First-principles data

GW (G₀W₀@r²SCAN) predicts that rhombohedral Si3B3O9N (R32) has a theoretical electronic band gap of 9.29 eV.

HSE06 predicts that monoclinic Hf3SnO8 (P2) has a theoretical electronic band gap of 5.51 eV.

r2SCAN predicts that Pt2Ga2O7 (C2/m) has a theoretical electronic band gap of 1.46 eV.

HSE06 gives tetragonal AgAlSi2As4 (I-4) a theoretical electronic band gap of 1.44 eV.

HSE06 gives orthorhombic ZnSnN2 (Pmc21) a theoretical electronic band gap of 1.31 eV.

r²SCAN+U gives triclinic K7Ba5Cu7O12 (P-1) a theoretical electronic band gap of 2.23 eV.

r²SCAN+U predicts that langasite Ba3Fe3NbSi2O14 has a theoretical electronic band gap of 2.92 eV.

HSE06 gives triclinic Ca2Hf5O12 (P1) a theoretical electronic band gap of 6.26 eV.

HSE06 gives La2MoO6 (I41/acd) a theoretical electronic band gap of 4.27 eV. Experimentally, it has an optical gap of 3.65 eV (at an unstated temperature, by reflection spectroscopy, on a powder).

HSE06+D3 gives Hg3SnTe2F6 (P-3m1) a theoretical electronic band gap of 3.46 eV.

HSE06 predicts that rhombohedral Cu2Be13Te14 (R3m) has a theoretical electronic band gap of 1.03 eV.

G0W0 with spin-orbit coupling gives orthorhombic ZnSiN2 (Pna21) a theoretical electronic band gap of 5.23 eV.